{"compound": "orthorhombic SnMgLi2S4", "space_group": "Pna21", "method": "r²SCAN", "atomic volume [A^3/atom]": 22}
{"compound": "trigonal NiRb2Cl6", "space_group": "P-3m1", "method": "r2SCAN+rVV10", "atomic volume [A^3/atom]": 25}
{"compound": "tetragonal La2SbO2", "space_group": "I4/mmm", "method": "r²SCAN", "atomic volume [A^3/atom]": 23}
{"compound": "orthorhombic Pt3LaO6", "space_group": "Cmmm", "method": "r²SCAN", "atomic volume [A^3/atom]": 13}
{"compound": "orthorhombic NiKBr3", "space_group": "Pnma", "method": "r2SCAN+U+rVV10", "atomic volume [A^3/atom]": 26}
{"compound": "tetragonal Fe2NbP2", "space_group": "I4/mmm", "method": "PBEsol", "atomic volume [A^3/atom]": 12}
{"compound": "PdRhSe2I2", "space_group": "C2/m", "method": "r2SCAN+rVV10", "atomic volume [A^3/atom]": 27}
{"compound": "tetragonal MnLa2SrS5", "space_group": "I4/mcm", "method": "r²SCAN", "atomic volume [A^3/atom]": 24}
{"compound": "BaNpO3", "space_group": "Pnma", "method": "r²SCAN", "atomic volume [A^3/atom]": 17}
{"compound": "monoclinic Nb3P7", "space_group": "Cm", "method": "r²SCAN", "atomic volume [A^3/atom]": 16}
{"compound": "orthorhombic CaTlCl3", "space_group": "Cmcm", "method": "r2SCAN+rVV10", "atomic volume [A^3/atom]": 28}
{"compound": "tetragonal Zn5Au4Ir", "space_group": "P4/m", "method": "r²SCAN", "atomic volume [A^3/atom]": 15}
{"compound": "triclinic TaAuCl7", "space_group": "P1", "method": "r²SCAN", "atomic volume [A^3/atom]": 30}
{"compound": "tetragonal CdSO4", "space_group": "I41/a", "expt.": "CdSO4 (Pmn21): volume 12.12 Å³/atom (diffraction)", "method": "r²SCAN", "atomic volume [A^3/atom]": 11}
{"compound": "K2NaSbS3", "space_group": "Cc", "method": "PBE", "atomic volume [A^3/atom]": 29}
{"compound": "RbScCr2O8", "space_group": "C2/m", "method": "r²SCAN", "atomic volume [A^3/atom]": 17}
{"compound": "orthorhombic Bi2ZnCa2", "space_group": "Pmmn", "method": "r²SCAN", "atomic volume [A^3/atom]": 30}
{"compound": "monoclinic Al2Sc2LiSi2", "space_group": "C2/m", "method": "PBE", "atomic volume [A^3/atom]": 17}
{"compound": "rhombohedral ReCsF6", "space_group": "R-3m", "expt.": "ReCsF6 (R-3): volume 18.11 Å³/atom (diffraction)", "method": "PBE", "atomic volume [A^3/atom]": 20}
{"compound": "rhombohedral Ac3SbO3F3", "space_group": "R3m", "method": "r2SCAN+rVV10", "atomic volume [A^3/atom]": 20}
{"compound": "PSI3", "space_group": "P21/m", "method": "r2SCAN+D4", "atomic volume [A^3/atom]": 41}
{"compound": "matlockite-type EuIF", "method": "r2SCAN+rVV10", "atomic volume [A^3/atom]": 26}
{"compound": "tetragonal ZnCaN", "space_group": "P4/nmm", "method": "r²SCAN", "atomic volume [A^3/atom]": 16}
{"compound": "orthorhombic SnO2", "space_group": "Pnma", "expt.": "SnO2 (P42/mnm): volume 11.97 Å³/atom (diffraction)", "method": "r2SCAN+rVV10", "atomic volume [A^3/atom]": 13}